InAg$_8$ (100) surface (space group I4/mmm), film thickness 8.7 Å / HSEsol / calculated band-gap energy: 0.00 eV
CuLa$_2$LiO$_2$S$_2$ (space group P$\bar{4}$m2), neutral $\mathrm{V_{La}}$, 32 atoms per supercell / DFT-PBEsol / mean outward relaxation of the nearest neighbours around the defect: 0.224 angstrom / largest displacement of a host atom: 0.228 angstrom
PbKBr$_3$ (space group Cmcm) / DFT-r2SCAN / compression modulus: 20 GPa
Cd$_4$S$_3$Se (space group Cm) / GW (G₀W₀@HSE06) / calculated band-gap energy: 1.95 eV
Tl$_2$Te$_3$ (010) surface (space group C2/c), film thickness 9.7 Å / DFT-HSE06 / calculated direct band gap: 1.334 eV [lab value: bulk Tl2Te3 (C2/c): band gap 0.68 eV]
ScNaK$_2$F$_6$ (100) surface (space group I4/m), film thickness 11.9 Å / DFT-HSE06 / VBM depth below vacuum: 8.18 eV
ZrHf$_2$C$_2$N (11$\bar{2}$0) surface (space group P$\bar{3}$m1), film thickness 4.9 Å / DFT-PBEsol / workfunction: 3.50 eV
full-Heusler SnCo$_2$Mn, $\mathrm{Na_{Sn}}$, 1 of 8 replaced / DFT-PBEsol / substitution energy E$_{sub}$: 3.64 eV
MnCuSeTe (space group Cm), neutral $\mathrm{Cu_{Mn}}$, 32-atom simulation cell, with respect to the elemental phases / SOGGA (remark: doubtful: it includes the strain energy of another functional's geometry) / energy of formation: 0.25 eV
Ga$_3$AuSc$_4$ (space group P4/mmm), neutral $\mathrm{Au_{Ga}}$ (site 1 of 2), 32 atoms per supercell / OFR2 / average DOS within approximately ±0.4 eV of the Fermi level: 0.650 states/eV per atom
AlGa$_6$BN$_4$As$_4$ (space group P1) / PET-OMat-S (machine-learned potential) / formation energy: -0.17 eV/atom
MnSn$_2$Te$_4$ (100) surface (space group C2/m), film thickness 20.3 Å / DFT-PBEsol / total magnetic moment per atom: 0.52 μB/atom
YNaSSe (11$\bar{2}$0) surface (space group R3m), film thickness 8.0 Å / r2SCAN+D3(BJ)-ATM / VBM depth below vacuum: 5.14 eV
Bi$_2$Sb$_4$S$_4$Te$_5$ (space group Cm), 2D sheet, number of layers: 2 / HSE06+D3(BJ) (remark: doubtful) / VBM depth below vacuum: 5.24 eV
B$_4$PAs$_2$Sb (11$\bar{2}$0) surface (space group R3m), film thickness 6.8 Å / r2SCAN+rVV10 / calculated band-gap energy: 0.60 eV
Sn$_2$VTiS$_8$ (space group C2/m) / DFT (LDA) / average DOS within approximately ±0.4 eV of the Fermi level: 0.447 states/eV per atom / spin polarization ratio near the Fermi energy: 38.49 % / maximum local spin moment: 0.816 Bohr magnetons
CoNi5Al9 (space group R3) / PET-OMat-S (machine-learned potential) / transverse acoustic velocity v$_T$ in polycrystalline form: 4.130 km/s / θ$_D$ from elastic constants: 569.0 K
La2InGe (space group Amm2), (010) surface, 9.2 Å film / DFT-r2SCAN / ⟨d$_{NN}$⟩: 2.962 angstrom / slab thickness between the outermost nuclei: 7.162 angstrom / minimum distance between any two atoms: 2.753 angstrom
CuPdSc$_2$ (110) surface (space group P4/mmm), film thickness 4.6 Å / DFT-r2SCAN / E$_{surf}$: 1.30 J m-2
NiCoSi (001) surface (space group Pnma), film thickness 14.0 Å / DFT-r2SCAN / E$_{surf}$: 2.35 J m-2
Ga$_2$Tb (space group P6/mmm) / optPBE-vdW / total magnetic moment per atom: 1.98 μB/atom
CuInTe2 (space group Pmn21), (100) surface, 4.4 Å film / DFT-r2SCAN / calculated direct band gap: 0.940 eV [lab value: bulk CuInTe2 (I-42d): band gap 0.95 eV]
ZnHgS$_2$ (010) surface (space group Pna2$_1$), film thickness 4.0 Å / DFT-HSE06 / electron affinity: 3.52 eV
IrLi$_2$I$_3$Br$_3$ (space group P1) / LAK (remark: doubtful: the cells may be in different spin or electronic states, so their differences needn't come from the stated change) / average DOS within approximately ±0.4 eV of the Fermi level: 0.573 states/eV per atom
Bi$_2$ScSbTe$_6$ (space group Pm), 2D sheet, number of layers: 2 / MGGAC (remark: doubtful) / electron affinity: 4.81 eV
Sr2Pt2SbAs3 (space group Amm2) / BEEF-vdW / average DOS within approximately ±0.4 eV of the Fermi level: 0.338 states/eV per atom
Al$_6$Ni$_5$Ru (010) surface (space group Cmmm), film thickness 6.1 Å / DFT-r2SCAN / ⟨d$_{NN}$⟩: 2.455 angstrom / slab thickness between the outermost nuclei: 4.256 angstrom / minimum distance between any two atoms: 2.403 angstrom
Ti$_2$CaO$_4$ (space group Cmcm), $\mathrm{Ag_{Ca}}$, 1 of 6 replaced / DFT-PBEsol / average DOS within approximately ±0.4 eV of the Fermi level: 0.401 states/eV per atom
HfSTe (space group P3m1), 2D sheet, number of layers: 2 / rVV10 / cleavage energy: 0.41 J m-2
Al$_5$Ga$_2$InN$_8$ (space group P3m1), neutral $\mathrm{V_{Al}}$ (site 5 of 5), 64-atom simulation cell, with respect to the elemental phases / DFT-r2SCAN / energy of formation: 8.72 eV
Mo$_4$WS$_4$Se$_6$ (space group Cm) / MACE-MPA-0+D3(BJ) (machine-learned potential) (remark: without LO-TO splitting) / highest optical phonon frequency at Γ: 413 cm-1
FrKScAgCl6 (space group F-43m) / DFT-HSE06 / formation energy: -1.90 eV/atom